compound	symmetry	system	theory	V/N [Å^3/atom]	experiment
WMoGeSi3	Cm	-	DFT-PBEsol	14	-
Mn2Ta2O7	Fd-3m	spins alternating (001) planes	PBEsol+U	12	-
CsKFe4As4	Cmmm	-	DFT-PBE	21	-
CuAlTe2	P3m1	(0001) plane strained biaxially by +0.5%	PET-MAD-S 1.6+D3(BJ) (machine-learned potential)	27	-
GeTi3O8	R3m	+2.4% biaxial strain in the (0001) plane	DFT-PBEsol	24	-
Co3Sn2S2	R-3m	+3% biaxial strain in the (10-10) plane	DFT-PBE	16	unstrained Co3Sn2S2 (R-3m): volume 15.54 Å³/atom (diffraction)
SnF2	P41212	-1.6% uniaxial strain along [100]	DFT-PBE	20	unstrained SnF2 (P212121): volume 18.11 Å³/atom (diffraction)
CSi5	Amm2	-	GFN1-xTB (tight binding)	18	-
rhombohedral BiFeO3	R3c	at 6 GPa	PBEsol+U	12	BiFeO3 (R3c) at ambient pressure: volume 12.36 Å³/atom (296 K, diffraction)
WHfS4	P-3m1	-	PBE+D3(BJ)	19	-
Mg2ZnSTe2	P3m1	-	MACE-MPA-0+D3(BJ) (machine-learned potential)	29	-
Ga5AlP5As	Cm	(001) plane strained biaxially by -0.5%	GFN1-xTB (tight binding)	24	-
cubic Lu2Ge2O7	-	-	MACE-MPA-0 (machine-learned potential)	11	Lu2Ge2O7 (P41212): volume 12.57 Å³/atom (diffraction)
PbCdSiTe4	R3m	-	DFT-PBEsol	28	-
Ag6SnSb	Pmm2	(001) plane strained biaxially by +1%	DFT-PBE	20	-
TiSiO4	P-6m2	+0.5% strain applied along the [11-20] axis	PET-OMat-S (machine-learned potential)	21	-
hexagonal Laves phase YOs2	-	-	DFT-r2SCAN	18	-
V2TiC3	P-3m1	-	PET-MAD-S 1.6 (machine-learned potential)	9	-
γ-TiAl	-	-	PET-OMat-S (machine-learned potential)	16	-
Fe3CoNi8	P2/m	-	PET-OMat-S (machine-learned potential)	11	-
MgGeNP	P3m1	-	MACE-MPA-0 (machine-learned potential)	17	-
TaMo5	P2/m	-	DFT-PBEsol	16	-
CrAu4	I4/m	+1% strain applied along the [100] axis	DFT-PBE	17	-
Ni3Cu3Sn2	Pmm2	+1.2% uniaxial strain along [001]	SevenNet-0 (machine-learned potential)	14	-